Q: What does LDA give for tetragonal WAs (I41md, no. 109)?
A: The density of states within about 0.2 eV of the Fermi level is 0.621 states/eV per atom, the mean Fermi velocity is 4.135 10⁵ m/s, the shear modulus (Hill average) is 90.12 GPa, the Young's modulus (Hill average) is 239.2 GPa, the elastic constant C11 is 345.9 GPa and the elastic constant C12 is 206.4 GPa.

Task: estimate the WC result for monoclinic ZrTi2PtSi4 (Pm, no. 6) (-1.5% equibiaxial strain in (001)).
Answer: density of states within about 0.2 eV of the Fermi level 0.541 states/eV per atom

Q: What does PBE give for Zr2TiNiSi4 (Pm) (-1% uniaxial strain along [010])?
A: The density of states within about 0.2 eV of the Fermi level is 0.507 states/eV per atom, the energy relative to the unstrained cell is 0.785 meV/atom and the uniaxial stress, positive in tension is -1.582 GPa.

Measurements on unstrained FeB (Pnma) find an ordered moment of 1.1 μB (for Fe, 4 K, magnetisation).
Q: What does LDA give for B27 iron monoboride (+1.6% equibiaxial strain in (001))?
A: The density of states within about 0.2 eV of the Fermi level is 0.846 states/eV per atom, the spin polarisation near the Fermi level is -76.44 % and the largest spin moment on one atom is 1.140 μB.

Task: estimate the PBEsol result for monoclinic HfNb3Si3Ge (Pm, no. 6).
Answer: density of states within about 0.2 eV of the Fermi level 0.553 states/eV per atom

Q: What does GFN1-xTB (tight binding) give for monoclinic NbMoS3 (P21/m, no. 11) (shear strain of +2.25% between the [001] and [010] directions)?
A: The density of states within about 0.2 eV of the Fermi level is 0.408 states/eV per atom, the energy relative to the unstrained cell is 1.060 meV/atom and the shear stress is 0.879 GPa.

Task: estimate the SCAN result for Pb2WReO6 (Fm-3m).
Answer: density of states within about 0.2 eV of the Fermi level 0.229 states/eV per atom, spin polarisation near the Fermi level -81.62 % and largest spin moment on one atom 1.641 μB

Q: What does WC give for PtHgIn (P3m1) (-2.4% biaxial strain in the (0001) plane)?
A: The density of states within about 0.2 eV of the Fermi level is 0.404 states/eV per atom.

Task: estimate the PBEsol result for tetragonal CeRh2P2 (P4/nmm, no. 129) (remark: doubtful).
Answer: density of states within about 0.2 eV of the Fermi level 0.876 states/eV per atom

Q: What does LDA give for orthorhombic CoCdB2 (Amm2, no. 38) (at 5 GPa)?
A: The density of states within about 0.2 eV of the Fermi level is 0.524 states/eV per atom and the mean Fermi velocity is 3.052 10⁵ m/s.

Task: estimate the PBE+D3(BJ) result for VS2 (P-3m1).
Answer: density of states within about 0.2 eV of the Fermi level 0.684 states/eV per atom and mean Fermi velocity 3.406 10⁵ m/s

Task: estimate the SCAN result for trigonal Ag2CuAl (P3m1, no. 156) (at 2.5 GPa).
Answer: density of states within about 0.2 eV of the Fermi level 0.199 states/eV per atom and mean Fermi velocity 10.31 10⁵ m/s

Task: estimate the PBEsol result for tetragonal CoCuAl3 (I4mm, no. 107).
Answer: density of states within about 0.2 eV of the Fermi level 0.383 states/eV per atom

Q: What does WC give for rhombohedral PbTiN2 (R-3m, no. 166)?
A: The density of states within about 0.2 eV of the Fermi level is 0.159 states/eV per atom and the mean Fermi velocity is 2.996 10⁵ m/s.

Task: estimate the r2SCAN result for trigonal Sn3SiC2 (P3m1, no. 156) (at 8 GPa).
Answer: density of states within about 0.2 eV of the Fermi level 0.276 states/eV per atom

Q: What does WC give for rhombohedral FeAg (R-3m, no. 166) (+0.8% equibiaxial strain in (10-10))?
A: The density of states within about 0.2 eV of the Fermi level is 0.932 states/eV per atom, the mean Fermi velocity is 3.812 10⁵ m/s, the spin polarisation near the Fermi level is -67.91 % and the largest spin moment on one atom is 2.903 μB.